crystal	space group	case	observed	functional	remark	result
AgCuGeSe3	Cm	-	-	DFT (PBE)	-	cell volume per atom 24.4 A^3/atom
mercuric telluride	P6422	-	HgTe (zinc blende, F-43m): highest zone-centre phonon 116 cm⁻¹ (film, 1.5 K, resonant Raman scattering)	DFT (PBE)	without LO-TO splitting	maximum zone-center phonon frequency (no LO-TO splitting) 134 cm^-1
ordered Ge0.5Sn0.5V2C2	Imm2	-	-	DFT (PBEsol)	-	ρ_calc 5.329 g/cm3; mean nearest-neighbour distance 2.005 Å; unit-cell parameter a 3.232 Å; lattice parameter b 3.282 Å; cell parameter along the c axis 26.04 Å; mean radius of the first coordination shell around the vanadium site 1.936 Å
antimony sulfobromide	Pnma	+0.75% equibiaxial strain in (001)	unstrained SbSBr (Pnma): band gap 2.2 eV (single crystal, photoconductivity spectrum)	PBE+D2	-	theoretical E_gap 1.61 eV
Li6S2ClI	P4/mmm	-	-	DFT (PBE)	without LO-TO splitting	maximum zone-center phonon frequency (no LO-TO splitting) 580 cm^-1
ordered ZnSe0.75Te0.25	Cm	+1% uniaxial deformation along [010]	-	DFT-LDA	-	cell volume per atom 23.2 A^3/atom
LiMg7	P-6m2	-1% equibiaxial strain in (0001)	-	MEAM (force field)	-	energy difference ΔE with respect to the unstrained lattice 0.981 meV atom⁻¹; average in-plane stress (tensile positive) -0.707 GPa
cubic K2SnBr6	Fm-3m	-1% biaxial strain in the (110) plane	-	PET-MAD-S 1.6 (machine-learned potential)	-	cell volume per atom 32.6 A^3/atom
WReO6	-	sheet, +4.8% biaxial strain in its plane	-	DFT (PBE)	-	lowest optical phonon frequency at Γ (imaginary shown as negative) -241.8 cm^-1
Mo2S3Se	Imm2	-1.5% biaxial strain in the (001) plane	-	PBE+D3(BJ)	-	unit-cell parameter a 3.132 Å; lattice parameter b 24.17 Å; cell parameter along the c axis 5.528 Å; ρ_calc 5.826 g/cm3; mean nearest-neighbour distance 2.412 Å; smallest first-neighbour distance of sulfur 2.390 Å
B7N6P	I-4m2	+1.5% equibiaxial strain in (001)	-	PET-OMAD-S (machine-learned potential)	-	energy difference ΔE with respect to the unstrained lattice 5.672 meV atom⁻¹; average in-plane stress (tensile positive) 9.095 GPa
InSc2N3	C2/c	-	-	DFT (PBEsol)	-	cell volume per atom 11.6 A^3/atom